First-principles data

Within DFT-PBEsol, CsLaSn2S6 (P4/mmm) is found to have a theoretical density of 4.703 g/cm3, a nearest-neighbor distance averaged over all atoms of 2.691 Å, a lattice constant a of 4.939 Å, a lattice constant c of 10.16 Å and a mean distance between the cesium site and the 4 closest atoms of 3.492 Å. Li4GeCO6 (C2) (at 4 GPa) was studied in DFT-PBEsol, where its effective mass of electrons equals 1.37 m_0. Within DFT-r2SCAN, ordered Sn₀.₅Si₀.₅O₂ (C2) (at 2 GPa) (remark: doubtful) is found to have a m_h* (harmonic average over directions) of 5.414 m_0. Within DFT-PBEsol, NaIO₂F₂ (Cmcm) (+2.4% biaxial strain in the (010) plane, other dimensions held) is found to have a strain energy of 3.630 meV/atom and a mean in-plane normal stress in the tension-positive convention of 1.879 GPa. Within DFT-r2SCAN, ordered LiTa₀.₅Nb₀.₅O₃ (R3̄) is found to have an effective mass of electrons of 0.65 m_0. Within rev-vdW-DF2, a 2D form of ordered Sn₀.₅Ge₀.₅Se₀.₅Te₀.₅ (-1.6% uniaxial strain along a shortest lattice vector) is found to have an in-plane transverse strain of 1.638 %. Within HSE06@PBE, Li₂TaSbO₆ (R3) (+3% shear strain between [0001] and [11-20]) is found to have a calculated direct gap E_g,dir of 5.264 eV. Within PET-OMat-S (machine-learned potential), PtAgCu₂ (Pmm2) is found to have a bulk modulus B of 140 GPa. Within PET-MAD-S 1.6 (machine-learned potential), TiTaNb₅Ru₇ (Amm2) is found to have a cell volume per atom of 16 Å3/atom. In₂PCl (Pmn2₁) was studied in DFT-PBE, where its E_f equals -0.4 eV atom⁻¹. Within PET-OMat-S (machine-learned potential), rutile GeO2 (P42/mnm) is found to have a cell volume per atom of 10 Å3/atom. When it is measured, the volume is 9.22 Å³/atom (diffraction). Within DFT-PBEsol, a sheet of MoSSe is found to have a calculated energy gap of 1.6 eV. Within DFT-PBE, HfWTi₃C₅ (R3m) is found to have a lattice constant a of 3.114 Å, a lattice constant c of 38.20 Å, a theoretical density of 8.789 g/cm3, a nearest-neighbor distance averaged over all atoms of 2.190 Å, a minimum first-shell distance around C of 2.178 Å and a largest C–ligand distance in the first coordination shell of 2.291 Å. Within DFT-PBEsol, Ge3HfO8 (Immm) (+0.75% uniaxial strain along [010]) is found to have a largest O–ligand distance in the first coordination shell of 2.040 Å and an average lateral strain of -0.134 %. Within DFT-PBE, Sn₂OF₅ (C2/m) is found to have a calculated direct gap E_g,dir of 2.536 eV. MnFe₂Ni₉ (P4/mmm) was studied in DFT-PBEsol, where its average DOS within approximately ±0.4 eV of the Fermi level equals 0.805 states/eV per atom, its spin polarisation of the electronic states near the Fermi level equals -35.30 % and its maximum atom-resolved spin moment equals 3.123 μB. Within SCAN, TiCd (Pm3̄m) (remark: doubtful: it includes the strain energy of another functional's geometry) is found to have an E − E(P4/nmm) of 92.07 meV/atom. ordered SnS₀.₅Se₀.₅ (Pmn2₁) (at 6 GPa) was studied in rVV10, where its lattice constant a equals 4.076 Å, its b lattice parameter equals 11.18 Å, its lattice constant c equals 4.212 Å, its theoretical density equals 6.032 g/cm3, its nearest-neighbor distance averaged over all atoms equals 2.698 Å and its minimum first-shell distance around Se equals 2.778 Å. WSSe (R3m) was studied in SCAN, where its calculated direct gap E_g,dir equals 1.869 eV. Experiment gives WSSe (alloy, P63/mmc) an optical gap of 1.77 eV (1 layer, micro-photoluminescence peak). SiC (P3m1) was studied in PBE+D3(BJ), where its E_f equals -0.3 eV atom⁻¹. As measured, SiC (F-43m) has a formation enthalpy of -0.379 eV per atom (give or take 0.033, at 298 K). ordered In₀.₇₅Ga₀.₂₅Se (P3m1) was studied in PBE+D3(BJ), where its lattice constant a equals 3.962 Å, its lattice constant c equals 16.59 Å, its theoretical density equals 5.373 g/cm3, its nearest-neighbor distance averaged over all atoms equals 2.615 Å, its minimum first-shell distance around In equals 2.626 Å and its largest In–ligand distance in the first coordination shell equals 2.789 Å. Within PET-OMat-S (machine-learned potential), PtCo₃Ge₂Si₂ (Pm) (-1% uniaxial strain along [001]) is found to have a cell volume per atom of 13 Å3/atom. RbYAl₈ (C2/m) (+0.5% biaxial strain in the (010) plane) was studied in DFT (LDA), where its cell volume per atom equals 21 Å3/atom. Within DFT (LDA), Sn2TiMo2S10 (P-3m1) is found to have an average DOS within approximately ±0.4 eV of the Fermi level of 0.362 states/eV per atom. rock-salt GeS was studied in revPBE, where its cell volume per atom equals 20 Å3/atom. Measurements on GeS (Pnma) find a volume of 20.48 Å³/atom (diffraction). Mo₂Fe (Fmmm) (+2% uniaxial strain along [001]) was studied in vdW-DF-C09, where its average DOS within approximately ±0.2 eV of the Fermi level equals 0.689 states/eV per atom, its Fermi-surface average of v_F equals 5.274 10⁵ m/s, its spin polarisation of the electronic states near the Fermi level equals 7.34 % and its maximum atom-resolved spin moment equals 2.260 μB. Within vdW-DF-cx, Pt₃Cu₃Al₂ (R3̄m) (remark: doubtful: it includes the strain energy of another functional's geometry) is found to have an E_f of -0.4 eV atom⁻¹. Within DFT-PBEsol, TaNbCN (P3m1) (-2.4% biaxial strain in the (0001) plane) is found to have a lattice constant a of 2.937 Å, a lattice constant c of 5.520 Å, a theoretical density of 12.07 g/cm3, a nearest-neighbor distance averaged over all atoms of 2.176 Å, a minimum first-shell distance around Nb of 2.168 Å and a largest Nb–ligand distance in the first coordination shell of 2.208 Å. Within PET-OMat-S (machine-learned potential), Sc₂NiSe₄ (Fd3̄m) (remark: not the ground state) is found to have a cell volume per atom of 23 Å3/atom. half-Heusler YPdSb was studied in revTPSS, where its cell volume per atom equals 23 Å3/atom. LiCuO (Cmme) was studied in MACE-MPA-0 (machine-learned potential), where its bulk modulus B equals 71 GPa. rock-salt SnTe was studied in DFT-PBE (remark: doubtful: the gap is so narrow that the bands may be crossed or inverted), where its calculated direct gap E_g,dir equals 0.118 eV. Experiment gives it a band gap of 0.18 eV.